Crystal & Space group & System & Functional & Remark & Result & expt. \\
\hline
TiSi & - & film, in (100) orientation,, about 11 Å thick, with hafnium in place of the outermost titanium & DFT-PBE & - & work function 3.64 eV & - \\
rhombohedral In2GaAlO6 & R3 & Sn on the Al site (Sn(Al)), 1/4 substitution & DFT-PBE & - & lattice constant a 5.290 Å; lattice constant c 14.39 Å; mean distance from the doped site to its 6 nearest neighbours 2.096 Å; change in volume per atom 3.624 % & - \\
rhombohedral PdNi & R-3m & - & DFT-PBEsol & - & density of states within about 0.2 eV of the Fermi level 1.578 states/eV per atom; mean Fermi velocity 2.944 10⁵ m/s; spin polarisation near the Fermi level -76.28 %; largest spin moment on one atom 0.836 μB & - \\
rhombohedral Y3InN4 & R-3m & - & DFT (LDA) & - & calculated band gap 0.86 eV & - \\
zincblende AlAs & F-43m & (110) surface plane, thickness t = 4.1 Å & DFT-HSE06 & - & electron affinity 3.47 eV & AlAs (zincblende, F-43m): electron affinity = 3.51 eV (298 K) \\
CoNi2Si6 & P-3m1 & (10-10) surface, 6.6 Å film & DFT-PBEsol & - & density of states within about 0.2 eV of the Fermi level 0.534 states/eV per atom & - \\
orthorhombic Ru4CoNiAl6 & Cmmm & (010) surface plane, thickness t = 18.5 Å & DFT-PBEsol & - & net moment 0.02 μB/atom & - \\
orthorhombic PtSi & - & (100) surface plane, thickness t = 11.1 Å & DFT-PBE & - & density of states within about 0.2 eV of the Fermi level 0.296 states/eV per atom & - \\
hexagonal InAlO3 & P63/mmc & neutral In vacancy defect (Vac(In)), 30-site supercell, all Δμ = 0 relative to the elemental phases & DFT-PBEsol & - & defect formation energy 8.78 eV & - \\
CaZnF4 & P4/mmm & - & SevenNet-0 (machine-learned potential) & - & energy of mixing from CaF2 and ZnF2 in the Fm-3m structure 32.47 meV/atom & - \\
monoclinic CuAl3 & C2/m & (010) surface plane, thickness t = 8.3 Å & PW91 & doubtful & density of states within about 0.2 eV of the Fermi level 0.351 states/eV per atom & - \\
Bi3AlO6 & R3 & - & DFT-PBE & - & volume 14.6 Å³/atom & - \\
hexagonal ordered Mo0.5W0.5S2 & P-6m2 & - & PBEsol0 & - & calculated widest gap near the Fermi level 2.111 eV; calculated gap between filled and empty levels 2.111 eV & Mo0.5W0.5S2 (alloy, P63/mmc): band gap = 1.4 eV (photoluminescence at ambient conditions) \\
VW2N3 & Amm2 & neutral N vacancy (next to 4 V and 2 W), 30-atom cell & DFT-r2SCAN & - & density of states within about 0.4 eV of the Fermi level 0.418 states/eV per atom & - \\
orthorhombic ordered PtSn0.5Si0.5 & Pmn21 & - & DFT-r2SCAN & doubtful: it includes the strain energy of another functional's geometry & energy of formation -0.59 eV/atom & - \\
trigonal Ta2Mo2SSe7 & P3m1 & neutral Mo vacancy defect (Vac(Mo)) (site 1 of 2), 36-site supercell, all Δμ = 0 relative to the elemental phases & rVV10 & doubtful: it includes the strain energy of another functional's geometry & defect formation energy 4.73 eV & - \\